Computed values

Q: What does DFT (PBE) give for InGa2PAs2 [Imm2]?
A: The bulk modulus is 61 GPa.

Task: estimate the DFT (PBE) result for Y2InSn5 [I4/mmm].
Answer: density of states within about 0.2 eV of the Fermi level 0.504 states/eV per atom, shear modulus (Hill average) 19.23 GPa, Young's modulus (Hill average) 51.89 GPa, elastic constant C11 89.48 GPa, elastic constant C12 31.44 GPa and elastic constant C13 49.90 GPa

Q: What does PBE+U give for cubic ordered Hf0.75Zr0.25O2 [Pm-3m, no. 221]?
A: The calculated band gap is 3.43 eV.

Q: What does DFT (PBE) give for Tm3Mn4Si4 [Immm]?
A: The formation energy is -0.52 eV/atom.

Q: What does PET-OMAD-S (machine-learned potential) give for tetragonal RhCuAl4 [P4/mmm, no. 123]?
A: The formation energy is -0.37 eV/atom.

Q: What does RPBE give for monoclinic InGa2BN4 [Cm, no. 8]?
A: The calculated smallest direct gap is 1.421 eV.

Q: What does DFT (PBE) give for rhombohedral Mg4Cu3O7 [R-3m, no. 166]?
A: The calculated band gap is 0.00 eV.

Task: estimate the revPBE result for tetragonal Hf2Au [I4/mmm, no. 139] (remark: without LO-TO splitting).
Answer: highest zone-center phonon 165 cm-1

Task: estimate the PBEsol+U result for monoclinic sodium ferrite (NaFeO2) [C2/m, no. 12].
Answer: largest spin moment on one atom 4.133 μB
Experiment gives NaFeO2 (β, Pna21) an ordered moment of 4.2 μB (for Fe, 290 K).

Q: What does PET-OMAD-S+D3(BJ) (machine-learned potential) give for a sheet of ordered PbSi2As1.5P1.5?
A: The formation energy is 0.28 eV/atom.

Q: What does r2SCAN meta-GGA give for a sheet of MoSe2?
A: The electron affinity is 4.04 eV.

Q: What does r2SCAN+SOC give for rhombohedral Ga7PSb6 [R3m, no. 160] (remark: doubtful: it includes the strain energy of another functional's geometry)?
A: The formation energy is -0.24 eV/atom.

Task: estimate the MACE-MPA-0 (machine-learned potential) result for tetragonal SrPbHfTiO6 [I-4, no. 82] (-2% (100) biaxial strain).
Answer: energy relative to the unstrained cell 10.87 meV/atom and mean in-plane stress, positive in tension -6.798 GPa

Task: estimate the DFT (PBEsol) result for tetragonal NaLaMn2O6 [P4/mmm, no. 123] (-0.8% axial strain in the [110] direction) (remark: not the ground state).
Answer: volume 10.6 Å³/atom

Q: What does DFT (PBE) give for trigonal Cu2ScGaO4 [P-3m1, no. 164] (remark: without LO-TO splitting)?
A: The highest zone-center phonon is 720 cm-1.

Task: estimate the DFT (PBEsol) result for rhombohedral BePbSSe [R3m, no. 160].
Answer: calculated smallest direct gap 1.873 eV

Task: estimate the PET-OMat-S (machine-learned potential) result for tetragonal TaNiGe2 [I4/mmm, no. 139].
Answer: elastic constant C11 148.8 GPa, elastic constant C12 168.8 GPa, elastic constant C13 101.8 GPa, elastic constant C33 208.7 GPa and elastic constant C44 17.06 GPa

Q: What does rev-vdW-DF2 give for trigonal GeSb4Se4 [P-3m1, no. 164]?
A: The formation energy is -0.20 eV/atom.

Q: What does HSE03 give for a sheet of ordered In0.5Ga0.5S0.5Se0.5 (uniaxial strain ε_xx = -1%, x ∥ shortest lattice vector)?
A: The calculated smallest direct gap is 1.976 eV.

Q: What does WC give for PdInSn2 [P-3m1]?
A: The volume is 24.1 Å³/atom.

Q: What does SevenNet-0 (machine-learned potential) give for Sn4CdS5 [I-4m2]?
A: The volume is 32.3 Å³/atom.

Q: What does r2SCAN meta-GGA give for tetragonal potassium niobate (KNbO3) [P4mm, no. 99] (-2.4% (001) biaxial strain) (remark: doubtful: it relaxed to a cell whose proportions differ from the given one's by over 8%)?
A: The static dielectric constant is 54.7.
Experiment gives unstrained KNbO3 (perovskite, Amm2) a static permittivity of 700 (298 K).

Task: estimate the DFT (PBEsol) result for C15 MgCu2 (-2.25% (111) biaxial strain).
Answer: volume 13.5 Å³/atom
As measured, unstrained MgCu2 (Fd-3m) has a volume of 14.42 Å³/atom (diffraction).

Task: estimate the DFT-LDA result for 1T-nickel ditelluride.
Answer: density of states within about 0.2 eV of the Fermi level 0.534 states/eV per atom and mean Fermi velocity 6.097 10⁵ m/s